Computed values

formula, symmetry, case, method, remark, vacuum work function [eV], measured
tantalum(IV) sulfide (TaS2), -, "Bi dopant on a Ta site (BiTa) in a sheet, on 1 of 12 sublattice sites", DFT-PBE, -, 5.1, -
Pd1 Si2 Ti1 (010), "P21/m, monoclinic", 5.3 Å thick, DFT-PBE, -, 4.4, -
trigonal tellurium (0001), "P3121, trigonal", 9.9 Å thick, DFT-PBE, -, 4.5, Te (P3121): work function 4.95 eV
Cu1 O2 Sn1, "P4mm, tetragonal", "freestanding sheet, 3-layer", PBE+D3(BJ), doubtful, 5.1, -
pyrite palladium diselenide (010), -, 12.5 Å thick, DFT-PBEsol, -, 4.9, "PdSe2 (puckered pentagonal layered, Pbca): work function 4.88 eV (film, 20 layers, Kelvin probe force microscopy)"
ThCd2, P6/mmm, "(11-20) surface, 12.6 Å film", DFT (r2SCAN), -, 3.9, -
beta-zirconium monosilicide (001), "Cmcm, orthorhombic", 9.4 Å thick, DFT-PBE, -, 3.6, -
Cu, -, "(110) film, about 8 Å thick, with Au for the outermost Cu", DFT-PBEsol, -, 5.1, -